Simulation summary

With r2SCAN meta-GGA, we obtain for Hf2Be2Zn (Cmmm) a crystallographic density Dx of 9.85 g/cm3, an E_hull (compound itself excluded from the hull) of 35 meV atom⁻¹, a cohesive energy per atom of 4.59 eV/atom and a DOS at the Fermi level of 0.46 per eV per atom.
With DFT (PBEsol), we obtain for PaRuPd₂ (P4/mmm) a calculated energy band gap of 0.00 eV.
With r²SCAN+rVV10, we obtain for Zr5Ti9S28 (P2/m) a frequency of the lowest-lying optical mode of 27 1/cm and a highest zone-centre vibrational frequency including the LO shift of 382 1/cm.
With a thermal average over PBEsol's bands (fitted to HSE06's, with spin-orbit coupling), we obtain for NaBiSe₂ (R3̄m) (carriers: holes) a conductivity effective mass of holes from the HSE06 band structure of 1.032 m₀.
With vdW-DF3-opt2, we obtain for Hg₃NbOF₅ (Cm) a crystallographic density Dx of 6.99 g/cm3 and an E_hull (compound itself excluded from the hull) of 13 meV atom⁻¹.
Calculations on LiCd₂Ge (Fm3̄m) with r2SCAN meta-GGA yield a volume of 19.7 A^3/atom.
With r2SCAN meta-GGA, we obtain for Sr₂IrPb₆ (Fm3̄m) a crystallographic density Dx of 9.74 g/cm3, a cohesive energy per atom of 3.32 eV/atom and a DOS at the Fermi level of 0.798 per eV per atom.
Calculations on Th₇Ni₃ (P6₃mc) with r2SCAN meta-GGA yield a volume of 25.9 A^3/atom. In the lab, it shows a volume of 26.23 Å³/atom (diffraction).
With r2SCAN meta-GGA, we obtain for Pd₂CuGa (Cmcm) a crystallographic density Dx of 10.50 g/cm3, an E_hull (compound itself excluded from the hull) of -14 meV atom⁻¹, a cohesive energy per atom of 4.23 eV/atom and a DOS at the Fermi level of 0.23 per eV per atom.
With r2SCAN meta-GGA, we obtain for PtO₂ (platinum(IV) oxide) (Pnnm) a volume of 11.6 A^3/atom.
With HSE06 hybrid DFT, we obtain for LaPS (Pnma) a calculated energy band gap of 0.76 eV.
Calculations on KNaTiO₃ (C2/c) with r²SCAN+rVV10 yield a frequency of the lowest-lying optical mode of 75 1/cm, a highest zone-centre vibrational frequency including the LO shift of 873 1/cm and a total width Δω of the hyperbolic spectral ranges of 587 1/cm.